DFT results

Crystal & Space group & Case & Method & Calculated band gap [eV] & lab value \\
\hline
LiNbO2 & P63/mmc & - & HSE06 with spin-orbit coupling & 2.34 & - \\
TlAl7P8S32 & P-4 & - & HSE06+D3 & 3.07 & - \\
BaAl2O4 & P212121 & - & HSE06 hybrid DFT & 5.74 & BaAl2O4 (P63): optical gap 6.5 eV (roughly, at 10 K, by ultraviolet excitation spectroscopy, on a powder) \\
Cs$_{6}$Ag$_{3}$BiTa$_{2}$Te$_{12}$ & Fddd & - & HSE06 hybrid DFT & 0.00 & - \\
2H-YCuO$_{2}$ & P6$_{3}$/mmc & - & HSE06 hybrid DFT & 3.95 & YCuO2 (phase not stated): optical gap 3.5 eV \\
WSb$_{2}$O$_{6}$ & P2$_{1}$ & - & r2SCANh & 2.72 & WSb2O6 (P-1): band gap 2.38 eV (nanostructure, UV-vis absorption edge of a suspension) \\
Zn$_{15}$Pb$_{2}$Ge$_{15}$As$_{32}$ & P-4 & treated as non-magnetic & HSE06 hybrid DFT & 0.00 & - \\
HgZnAs$_{4}$ & P2$_{1}$/c & - & HSE06 hybrid DFT & 0.48 & - \\
Cd4(SH)S3Cl & P21/m & - & HSE06+D3 & 2.64 & - \\
In2(O2)F4 & C2/m & - & G0W0 with spin-orbit coupling & 4.86 & - \\
AgS & Pnnm & - & HSE06 hybrid DFT & 1.39 & - \\
In$_{14}$Ga$_{13}$SbP$_{28}$ & R3 & treated as non-magnetic & r2SCANh & 1.01 & - \\
rutile CrO2 & P42/mnm & - & GGA-PBEsol & 0.00 & - \\
LiMoIn$_{26}$P$_{26}$ & F-43m & - & HSE06 hybrid DFT & 0.40 & - \\
Th$_{35}$N$_{36}$ & P4/mmm & - & r2SCAN meta-GGA & 0.00 & - \\
CaGeSiO$_{5}$ & C2/c & - & r2SCAN meta-GGA & 4.55 & - \\